{"formula": "ordered MoSe₁.₅Te₀.₅", "sg": "Pm, no. 6", "case": "V_Se⁰ defect (site 1 of 3), 24-atom host supercell, chemical potentials taken from the elemental phases", "xc": "rVV10", "formation energy [eV]": 2.94}
{"formula": "Mo4Cr3", "sg": "I4/mmm", "xc": "DFT (PBEsol)", "D(E) averaged from about 0.4 eV below to about 0.4 eV above E_F [states/eV per atom]": 0.824}
{"formula": "Ba2Cu3O5", "sg": "Immm", "case": "(010) surface, 3.9 Å film", "xc": "BEEF-vdW", "remark": "doubtful: it includes the strain energy of another functional's geometry", "surface energy γ [J/m^2]": 0.60}
{"formula": "Ba3Fe2SnO9", "sg": "P4/mmm", "case": "neutral Ba vacancy (site 2 of 2), 30-atom cell, from the pure elements", "xc": "r2SCAN meta-GGA", "formation energy [eV]": 9.82}
{"formula": "Ta₅Co(100) slab", "sg": "C2/m, no. 12", "case": "9.6 Å slab", "xc": "HSE12s", "spin polarization ratio near the Fermi energy [%]": 6.99, "maximum site-projected spin moment [μB]": 2.012}
{"formula": "Hf₂TiC₂(001) slab", "sg": "C2/m, no. 12", "case": "17.6 Å slab", "xc": "r2SCAN meta-GGA", "surface energy γ [J/m^2]": 2.18}
{"formula": "V₃Cr₅", "sg": "P4/mmm, no. 123", "case": "v_Cr⁰ defect (next to 8 V), 32-site supercell, μ_Cr at the Cr-rich limit", "xc": "HSE06 hybrid DFT", "remark": "doubtful: it includes the strain energy of another functional's geometry", "formation energy [eV]": 2.08}
{"formula": "Pt₂PdNi₃", "sg": "P3m1, no. 156", "xc": "r2SCAN meta-GGA", "remark": "doubtful: it includes the strain energy of another functional's geometry", "formation energy per atom [eV atom⁻¹]": -0.01}
{"formula": "YbBO3", "sg": "R-3c", "case": "Ga substituting for B, 1 in 8", "xc": "SOGGA11", "energy of substitution [eV]": 3.48}
{"formula": "CaSnO₃", "sg": "P2₁/c, no. 14", "case": "Snᵢ⁰ defect, 40 atoms/cell", "xc": "DD-r2SCANH", "remark": "doubtful", "calculated widest band gap in the vicinity of the Fermi level [eV]": 2.723, "observed": "undoped CaSnO3 (orthorhombic perovskite): band gap = 4.4 eV"}
{"formula": "δ′-Ti₂N", "case": "Sr_Ti defect, 1 out of 20", "xc": "HSE06 hybrid DFT", "D(E) averaged from about 0.4 eV below to about 0.4 eV above E_F [states/eV per atom]": 0.346}
{"formula": "ordered W₀.₅Mo₀.₅Se₂", "sg": "P-6m2, no. 187", "case": "Ga_W defect, 1 out of 4", "xc": "rVV10", "calculated widest band gap in the vicinity of the Fermi level [eV]": 0.433, "calculated HOMO-LUMO gap [eV]": 0.000, "observed": "W0.5Mo0.5Se2 (monolayer, P63/mmc): optical gap = 1.65 eV (monolayer, 12 K, photoluminescence)"}
{"formula": "Zr₃SiO", "sg": "Cmcm, no. 63", "xc": "DFT (PBEsol)", "D(E) averaged from about 0.2 eV below to about 0.2 eV above E_F [states/eV per atom]": 0.384}
{"formula": "Ba₂CuSn₃", "sg": "Fmmm, no. 69", "case": "V_Cu⁰ defect, 24-atom host supercell, chemical potentials taken from the elemental phases", "xc": "r2SCAN meta-GGA", "formation energy [eV]": 0.47}
{"formula": "Ti₅V₈", "sg": "R-3m, no. 166", "case": "v_V⁰ defect (12-fold site), 52-site supercell, μ_Ti at the Ti-rich limit", "xc": "DFT (PBEsol)", "formation energy [eV]": 0.64}
{"formula": "Sr2CuO3", "sg": "Immm", "xc": "PBEsol+DMFT", "largest paramagnetic-state d-shell local moment at long times [μB]": 0.140, "instantaneous d-shell moment (maximum over sites) [μB]": 0.759, "quasiparticle mass renormalization": 1.611}